Computed values

PBEsol predicts that Y3Cu2Pd2Ga4 (Cm, monoclinic) (+3% biaxial strain parallel to (001)) has an average volume per atom of 18 Å³ per atom. PET-OMat-S (machine-learned potential) gives Rh3Cu7 (Cm) an average volume per atom of 13 Å³ per atom. PBEsol gives Zr2SiC (P63/mmc, hexagonal) (+0.5% biaxial strain parallel to (0001)) an average volume per atom of 16 Å³ per atom. MACE-MPA-0 (machine-learned potential) predicts that Fe3GaSn2 (P6/mmm) (remark: not the ground state) has an average volume per atom of 17 Å³ per atom. MACE-MPA-0 (machine-learned potential) gives HgSnN2 (I-42d, tetragonal) an average volume per atom of 17 Å³ per atom. PBEsol predicts that HfZrMo4O16 (C2) (at 5 GPa) has an average volume per atom of 12 Å³ per atom. MS-B86bl gives ZnHgSSe (P3m1, trigonal) an average volume per atom of 25 Å³ per atom. PET-OMAD-S (machine-learned potential) predicts that La2Ag3AlSn4 (P-4m2, tetragonal) has an average volume per atom of 24 Å³ per atom. rVV10 predicts that C6F4BrNO (P21) has an average volume per atom of 14 Å³ per atom. r2SCAN predicts that Cr3Fe2Pt (P3m1) (remark: doubtful) has an average volume per atom of 14 Å³ per atom. r2SCAN predicts that Ta6WMo (I4/mmm, tetragonal) (+0.5% biaxial strain parallel to (110)) has an average volume per atom of 18 Å³ per atom. LDA gives Pt3Sn (Fm-3m, cubic) an average volume per atom of 16 Å³ per atom. Experimentally, Pt3Sn (Pm-3m) has a volume of 16.00 Å³/atom (diffraction). EAM (force field) gives Co2Pt4Ni3 (C2/m, monoclinic) an average volume per atom of 12 Å³ per atom. AM05 predicts that LuNi2 Laves phase has an average volume per atom of 14 Å³ per atom. In the lab, LuNi2 (Fd-3m) shows a volume of 14.81 Å³/atom (diffraction). OFR2 gives Au3Sn (Fm-3m, cubic) an average volume per atom of 19 Å³ per atom. PET-OMat-S (machine-learned potential) gives TaV2Ni6Zn3 (Cmmm) an average volume per atom of 12 Å³ per atom. WC gives VMn2Si (P4/mmm) (+1.5% biaxial strain in the (001) plane) an average volume per atom of 11 Å³ per atom. r²SCAN+SOC predicts that Rh4Ni3PtGe4 (P-43m) has an average volume per atom of 15 Å³ per atom. PBEsol gives HfNiGa (P-62m) (-1.5% biaxial strain in the (0001) plane) an average volume per atom of 15 Å³ per atom. PBEsol gives PbSi6CGe6 (Cm) an average volume per atom of 20 Å³ per atom. LDA predicts that Ru5Ni2Si2Ge2 (P3m1, trigonal) has an average volume per atom of 13 Å³ per atom. LDA gives FeNbF6 (Fm-3m, cubic) (non-spin-polarized) an average volume per atom of 15 Å³ per atom. Experimentally, FeNbF6 (R-3) has a volume of 14.85 Å³/atom (diffraction). PBEsol predicts that Cu2HfP2 (P-3m1) (-1% biaxial strain in the (0001) plane) has an average volume per atom of 15 Å³ per atom. PBEsol gives InAl5As3Bi3 (P3m1, trigonal) an average volume per atom of 28 Å³ per atom.